[r2SCANh] Zn11SnMo12O48 [C2]: average volume per atom = 11 Å3/atom
[r²SCAN] Ca8Ti7GeO24 [I4/m, no. 87], (110) surface plane: surface energy γ = 1.2 J m-2
[r2SCAN+rVV10] Rb2Pb2Te3 [C2/c]: net magnetization = 0.0 μ_B/atom
[r²SCAN] Zr54Cu [C2/m, no. 12], nonmagnetic calculation: average volume per atom = 23 Å3/atom
[r²SCAN] CdZnSeS [R3m, no. 160]: average volume per atom = 24 Å3/atom
[r2SCAN+rVV10] Sn2(BF4)F3 [Pnma]: density ρ = 4.15 g cm⁻³, energy relative to competing phases = -7 meV/atom, E_coh = 4.68 eV atom⁻¹
[r2SCAN+rVV10] TiSe3 [P2_1/m, no. 11]: density ρ = 5.44 g cm⁻³, energy relative to competing phases = 11 meV/atom, E_coh = 4.22 eV atom⁻¹
[r2SCAN+rVV10] BaPtSn3 [I4mm, no. 107]: average volume per atom = 27 Å3/atom
[a Pourbaix diagram (r2SCAN, with tabulated energies of ions and oxides)] BiCuW2O8 [P-1], pH: 7: Pourbaix decomposition energy at pH 7 and 1.23 V = 0.11 eV atom⁻¹, proportion of atoms other than O and H forming aqueous or gaseous species at 1.23 V and pH 7 = 38 %, V(O-containing solid products)/V(parent) at pH 7, E = 1.23 V = 0.5
[r2SCAN, against HSE06's band edges] Al4C2SeS [I-4, no. 82], Cu_Al: donor transition level below the conduction band minimum = 1.85 eV, acceptor ionization energy ΔE_A from the valence band edge = 1.29 eV, deepest defect energy level (above the VBM or below the CBM, whichever is closer) = 1.00 eV, defect luminescence band maximum = 1.04 eV, classical capture barrier = 1.07 eV
[r²SCAN] GdPdBi [F-43m, no. 216]: largest atom-resolved magnetic moment = 7.07 μB, saturation magnetization = 0.00 T, energetic preference for ferromagnetism over the lowest-lying alternative ordering = -9 meV per magnetic atom
[r²SCAN] HfCo2Al5 [I4/mmm, no. 139]: shear modulus G = 101 GPa, tensile modulus = 242 GPa
[HSE06 with spin-orbit coupling where it matters, at 300 K] Hg2GeO4 [Pnma, no. 62]: n-type DOS effective mass m_d* at the HSE06 level = 0.22 m_0
[RPBE] TiNi6Zn5 [P2/m, no. 10], (001) surface plane (remark: on (001), nearest to Ni): dissociative adsorption barrier of gas-phase H2 (RPBE) = 0.19 eV
[r2SCAN+rVV10] SrCa2CdO4 [Cmmm]: bulk modulus = 120 GPa
[r²SCAN] NiAs-type PtBi, (11-20) surface plane: surface energy γ = 0.7 J m-2